[DFT-PBE] rock-salt ScBi (Fm-3m): formation energy = -0.68 eV per atom
[DFT-PBE] CuAu I: formation energy = -0.06 eV per atom; vs lab value: formation enthalpy -18 kJ/mol (at 320 K, by liquid tin solution calorimetry)
[PET-OMat-S (machine-learned potential)] Al₄PSb₃ (R3m): formation energy = -0.21 eV per atom
[DFT-PBEsol] MoRuCSi (P3m1): formation energy = -0.02 eV per atom
[DFT (r2SCAN)] B2 HfRu (Pm-3m): formation energy = -0.87 eV per atom; vs lab value: formation enthalpy -183.6 kJ/mol (calorimetry)
[DFT (r2SCAN)] HfTa2C3 (P-3m1): formation energy = -0.91 eV per atom
[PET-OMAD-S (machine-learned potential)] Al₃InP₂As₂ (P4̄m2): formation energy = -0.42 eV per atom
[DFT-PBEsol] AlCuHf₂ (P4/mmm): formation energy = -0.25 eV per atom
[DFT-PBEsol] Ga₃P₂As (P3m1): formation energy = -0.37 eV per atom
[PET-OMat-S (machine-learned potential)] SrSi₂ (P3̄m1): formation energy = -0.36 eV per atom; vs lab value: SrSi2 (I41/amd): formation enthalpy -120.9 kJ/mol (298 K, Knudsen effusion mass spectrometry and weight loss)
[PET-OMat-S (machine-learned potential)] c-BP: formation energy = -0.42 eV per atom; vs lab value: formation enthalpy -115 kJ/mol (give or take 0.024, from β-rhombohedral boron and white phosphorus, at 298 K, by fluorine combustion calorimetry)
[DFT-PBEsol] W2Ag (P-3m1): formation energy = 0.54 eV per atom